Q: What does PBEsol+D3(BJ) give for trigonal BeHSbSr (space group #156) (constrained to the CaBeSbH lattice)?
A: The calculated band gap is 1.34 eV.

Q: What does GGA-PBEsol give for BaCdPt2In (space group F222) (remark: doubtful: it relaxed to a cell whose proportions differ from the given one's by over 8%)?
A: The density of states within about 0.2 eV of the Fermi energy is 0.464 states/eV per atom, the GH is 22.86 GPa, the aggregate Young's modulus Y (VRH) is 62.98 GPa, the C11 is 108.0 GPa, the C12 is 58.64 GPa and the C13 is 80.25 GPa.

Task: estimate the RS-DDH result for ZnCd2Se3 (space group P3m1).
Answer: calculated band gap 1.65 eV
In experiments on ZnCd2Se3 (alloy, P63mc), the band gap is 1.99 eV (295 K, photoluminescence).

Task: estimate the GGA-PBEsol result for rhombohedral BiCdGaTe (space group #160).
Answer: density of states within about 0.2 eV of the Fermi energy 0.043 states/eV per atom, GH 17.70 GPa, aggregate Young's modulus Y (VRH) 46.43 GPa, C11 66.90 GPa, C12 29.17 GPa and C13 24.69 GPa

Q: What does HSE give for monoclinic AgAl2CuS2Te2 (space group #5) (remark: doubtful)?
A: The directional harmonic mean hole mass ⟨1/mh*⟩⁻¹ is 0.736 m_0.

Task: estimate the GGA-PBEsol result for rhombohedral BBe2CsF2O3 (space group #155).
Answer: frequency of the lowest Γ-point optical mode (negative values denote imaginary frequencies) 68.30 1/cm, lattice thermal conductivity at room temperature, averaged over x, y and z 3.259 W/mK, phonon thermal conductivity κph in the plane normal to c at room temperature 4.321 W/mK, c-axis κ_lat at room temperature 1.136 W/mK and directionally averaged lattice thermal conductivity at room temperature without isotope scattering 3.279 W/mK

Q: What does MS-PBEl give for hexagonal HTeY (space group #187) (uniaxial ε_[0001] = -3.6%, ε⊥ = 0)?
A: The calculated band gap is 1.48 eV.

Task: estimate the DD-r2SCANH result for monoclinic LaO6Sr2Ta (space group #12) (constrained to the Ba2LaTaO6 lattice).
Answer: calculated lowest direct band-gap energy E_dir 6.297 eV